- Mg₃SnSe₄ (space group Pm3̄m): WC heat of formation -1.1 eV/atom
- Ga₂Ge₂O₇ (space group C2/c): PW91 (remark: doubtful: it includes the strain energy of another functional's geometry) heat of formation -1.7 eV/atom
- Zr₃TiGaAl₃ (space group Pm): MACE-MPA-0 (machine-learned potential) heat of formation -0.4 eV/atom
- NbVO5 (space group Pnma): PBE heat of formation -2.5 eV/atom
- FeCl₂ (space group R3̄m): MACE-MPA-0 (machine-learned potential) (remark: doubtful: it includes the strain energy of another functional's geometry) heat of formation -0.8 eV/atom; vs measured: formation enthalpy = -341.79 kJ/mol (298.15 K)
- Ti₃GeO₈ (space group C2/m): PBE (remark: doubtful: it includes the strain energy of another functional's geometry) heat of formation -2.6 eV/atom
- MgCdZn₄O₆ (space group R3): SevenNet-0 (machine-learned potential) heat of formation -1.6 eV/atom
- VCrBr₆, nanosheet: PBE (remark: doubtful) heat of formation -1.0 eV/atom
- Y₄PN₃ (space group Pm3̄m): PET-OMat-S (machine-learned potential) heat of formation -1.5 eV/atom
- Nb₄AsP₃ (space group C2): r²SCAN+rVV10 (remark: doubtful: it includes the strain energy of another functional's geometry) heat of formation -1.0 eV/atom
- Sn₂GeS₃Se₃ (space group P31m): PET-MAD-S 1.6+D3(BJ) (machine-learned potential) heat of formation -0.4 eV/atom
- TiCu₂ (space group Cmcm): LDA heat of formation -0.1 eV/atom
- thortveitite-type Y₂Si₂O₇: PBE heat of formation -3.3 eV/atom
- tetradymite-type Sb₂SeTe₂, nanosheet, 1 layer: LDA (remark: doubtful: it includes the strain energy of another functional's geometry) heat of formation -0.1 eV/atom
- Ga₆Te₃Se₂S, nanosheet: LDA heat of formation -0.4 eV/atom
- SnPbSi₄Ge₆ (space group C222): PBE heat of formation 0.1 eV/atom
- Pb₇S₆Se (space group R3̄m): LDA heat of formation -0.6 eV/atom
- K₂AgAs (space group Cmcm): rSCAN (remark: doubtful: it includes the strain energy of another functional's geometry) heat of formation -0.5 eV/atom
- HfTiO4 (space group P21/m): PBE (remark: doubtful: it includes the strain energy of another functional's geometry) heat of formation -3.3 eV/atom; vs measured: HfTiO4 (orthorhombic alpha-PbO2 type, disordered, Pbcn): formation enthalpy = -2034 kJ/mol (powder, 298 K, oxide-melt solution calorimetry with tabulated oxide enthalpies)
- NaAgSc2Te4 (space group P4/mmm): PET-MAD-S 1.6 (machine-learned potential) heat of formation -1.0 eV/atom
- Ta₄RuNi (space group I422): PBE heat of formation -0.2 eV/atom
- Sc4AlInN6 (space group Pm): LDA heat of formation -2.0 eV/atom
- CdHgZnTe₃ (space group Imm2): PBE heat of formation -0.3 eV/atom
- SrCaCu₃O₅ (space group Imm2): MACE-MPA-0 (machine-learned potential) heat of formation -1.6 eV/atom
- K₂AgInCl₆ (space group Fm3̄m): LDA heat of formation -1.6 eV/atom
- Al₂NP (space group P3m1): PBE heat of formation -0.7 eV/atom
- Y₂ScInAl₈N₁₂ (space group Cm): TPSS (remark: doubtful: it includes the strain energy of another functional's geometry) heat of formation -1.4 eV/atom
- IrAgSi₂ (space group Pmn2₁): rev-vdW-DF2 (remark: doubtful: it includes the strain energy of another functional's geometry) heat of formation 0.0 eV/atom
- Mg₆SeS₂Te₃ (space group P6̄2m): LDA (remark: doubtful: it includes the strain energy of another functional's geometry) heat of formation -1.1 eV/atom
- BaPbSr₂Hf₄O₁₂ (space group P4/mmm): r2SCAN heat of formation -3.5 eV/atom
- Al6N3AsP2 (space group P31m): PET-OMAD-S (machine-learned potential) heat of formation -0.6 eV/atom
- AlIn₃O₆ (space group R3): PBE heat of formation -1.9 eV/atom